Formula	Symmetry	System	Functional	Remark	Volume [Å³/atom]	observed
Fe2Pt3Ni3	#99	(001) plane strained biaxially by -1%	PBEsol	-	12.5	-
Zr6NbN7	#166	(0001) plane strained biaxially by -1%	MACE-MPA-0 (machine-learned potential)	-	11.9	-
Cu2AlSe2	I4/mmm	-	PET-OMat-S (machine-learned potential)	-	18.0	-
Cd4SSeTe2	#160	(0001) plane strained biaxially by +4.5%	Stillinger-Weber (force field)	-	31.7	-
LaZn	#221	-	vdW-DF-C09	-	24.9	volume 26.37 Å³/atom (diffraction)
Sn4PbGe3	#156	-	LDA	-	30.4	-
rock-salt SnTe	Fm-3m	+0.8% uniaxial strain along [110]	r2SCAN	-	32.5	unstrained SnTe (Fm-3m): volume 31.45 Å³/atom (diffraction)
ordered Ge0.5Si2.5N4	#6	under uniaxial strain of -1.5% in the [010] direction	PET-OMAD-S (machine-learned potential)	-	10.7	-
CdPbO2	P4mm	at 1.5 GPa	rev-vdW-DF2	-	16.9	-
ordered GeSe0.5Te0.5	#123	at a pressure of 2 GPa	PBEsol	-	22.9	-
SrLaZnSbO6	#216	-	PBEsol	-	12.8	-
FePtNi6	#123	-	PBEsol	-	11.2	-
HfGeSi2O8	#44	(001) plane strained biaxially by +1%	PBEsol	-	9.7	-
Mn2Co3Ni3	#25	-	r2SCAN	doubtful: it relaxed to a cell whose proportions differ from the given one's by over 8%	11.4	-
LaOs3Pb2	#191	at a pressure of 3 GPa	PBE	-	21.0	-
SiO2	#33	(001) plane strained biaxially by -3%	Vashishta (force field)	-	13.4	unstrained SiO2 (P3221): volume 12.58 Å³/atom (298 K, diffraction)